MoWB₂ (space group I4̄m2) by DFT-PBEsol → elastic constant C33 591.0 GPa, elastic constant C44 233.3 GPa
ZrHfGe₂S₂ (space group P4mm), substitutional Br on the S site (next to 4 Hf and 1 Zr), 1 out of 8 by revPBE (remark: doubtful: it includes the strain energy of another functional's geometry) → substitution energy 1.9 eV
NiCoFe₂ (space group P4/mmm), (110) slab, thickness t = 5.1 Å by DFT (LDA) → net moment 1.7 μB per atom
GeSb₂S₄ (space group R3m), neutral O at an interstitial site, 28-atom cell, μi = μi(pure element) by SevenNet-l3i5 (machine-learned potential) (remark: doubtful: it includes the strain energy of another functional's geometry) → defect formation energy -1.0 eV
Sr2PdO3 (space group Immm), N substituting for O (next to 1 Pd), 1 in 15 by DFT (r2SCAN) → lattice constant a 3.540 Å, lattice constant b 4.019 Å, lattice constant c 12.85 Å, mean distance from the doped site to its nearest neighbour 1.945 Å, change in volume per atom 0.585 %
Hg₂CdTe₃ (space group Imm2), (010) slab, thickness t = 6.9 Å by revPBE+D3(BJ) → ionization potential 4.8 eV
Ga4P2AsSb (space group R3m), (11-20) surface, 10.2 Å film by PBE0 → calculated smallest direct gap 2.096 eV
NbTaAl₂Te₈, isolated sheet by WC → density of states within about 0.4 eV of the Fermi level 0.395 states/eV per atom
Ti₅C₂N₃ (space group R3̄m) by DFT-PBEsol → density of states within about 0.4 eV of the Fermi level 0.323 states/eV per atom
HgPbTe₂ (space group R3m), isolated sheet, 1 monolayer by r2SCAN+D3(BJ) → mean distance to the nearest neighbour 2.889 Å, height between the outermost atoms 5.367 Å, lattice constant a 4.550 Å
Si, (111) slab, slab thickness 12.6 Å, H-passivated by DFT (LDA) → electron affinity 4.0 eV
In2GaAl2P5 (space group R3m), (11-20) surface, 8.0 Å film by revPBE+D3(BJ) (remark: doubtful: it includes the strain energy of another functional's geometry) → surface energy 1.0 J/m²
SnSb₂Te₄ (space group C2/m) by PET-OMat-S (machine-learned potential) (remark: doubtful: the cells may differ in a second way, such as a distortion that only some of them made, so their differences needn't come from the stated change) → volume 33 Å³ per atom [measured: SnSb2Te4 (R-3m): volume = 31.94 Å³/atom (diffraction)]
pyrite-type PdF₂, (001) slab, thickness t = 5.3 Å by DFT (r2SCAN) (remark: doubtful: the cells may differ in a second way, such as a distortion that only some of them made, so their differences needn't come from the stated change) → ionization potential 6.8 eV
rutile RhO₂ by DFT-PBE (remark: doubtful: it includes the strain energy of another functional's geometry) → energy of formation -0.7 eV per atom [measured: formation enthalpy = -245 kJ/mol (extrapolated from measurements at 850 to 1,050 K, at 298 K, from a solid-state electrochemical cell's emf)]
MoW₃Si₈ (space group C2/m), substitutional Sn on the Si site (site 1 of 3), 1 out of 24 by DFT-PBE → density of states within about 0.4 eV of the Fermi level 0.146 states/eV per atom
Al₃Ga₂P₄As (space group Cm), (010) slab, thickness t = 5.8 Å by PET-MAD-S 1.6 (machine-learned potential) → surface energy 1.0 J/m²
Pt₃Se₄Te₂ (space group P3m1) by PBE+D3(BJ) → density of states within about 0.2 eV of the Fermi level 0.336 states/eV per atom
CuPt-ordered InAlP2 (space group R3m), (11-20) surface, 6.0 Å film by DFT-PBEsol → surface energy 0.8 J/m²
AgH (space group P3m1), neutral missing Ag atom, 36-site supercell, μ_H at the H-rich limit by PET-OMat-S (machine-learned potential) → defect formation energy 0.7 eV
cubic CdSe (space group F4̄3m) by HSE06@PBE → calculated band gap 1.2 eV [measured: band gap = 1.7 eV (sphalerite, 300 K, direct)]
Ga₃Nb₂Hf₃ (space group P6₃/mcm) by DFT (LDA) → lattice constant a 7.777 Å, lattice constant c 5.342 Å [measured: a = 7.879, c = 5.447 Å (diffraction)]
BiSb₃Te₆, substitutional I on the Te site (site 2 of 6) in a sheet, 1 out of 12 by RPBE (remark: doubtful) → work function 4.0 eV
CSi₅ (space group C2/m), substitutional B on the Si site (site 1 of 3), dopant: B, 10% by DFT-PBEsol → density of states within about 0.4 eV of the Fermi level 0.148 states/eV per atom
TiIrSi2, (100) film, about 8 Å thick (on the ordered crystal's own axes), with Ru for the outermost Ir by DFT-PBEsol → work function 4.8 eV
HfO₂ (space group Pbca), (001) slab, thickness t = 5.1 Å by DFT (r2SCAN) → calculated band gap 3.7 eV [measured: bulk HfO2 (phase not stated): band gap = 5.9 eV]
Zn₃Mg₅S₆SeTe (space group Cm) by SevenNet-l3i5+D3(BJ) (machine-learned potential) → energy of formation -1.1 eV per atom
CrGeTe2 (space group P-3m1) by DFT-PBE → net moment 1.0 μB per atom
SnSSe (space group P3m1), isolated sheet, layer count 3 by PBE+D3(BJ) (remark: doubtful) → electron affinity 5.6 eV
pyrite-type CdSe₂, (001) slab, thickness t = 10.1 Å by PBE0@PBE → calculated smallest direct gap 2.311 eV
ZnCuBe₄ (space group F4̄3m) by DFT-PBEsol → density of states within about 0.4 eV of the Fermi level 0.149 states/eV per atom
W₃VGe₂Si₆ (space group C2/m), substitutional As on the Si site (next to 1 Ge, 4 Si, 3 V and 2 W), 1 out of 18 by DFT (r2SCAN) → density of states within about 0.4 eV of the Fermi level 0.220 states/eV per atom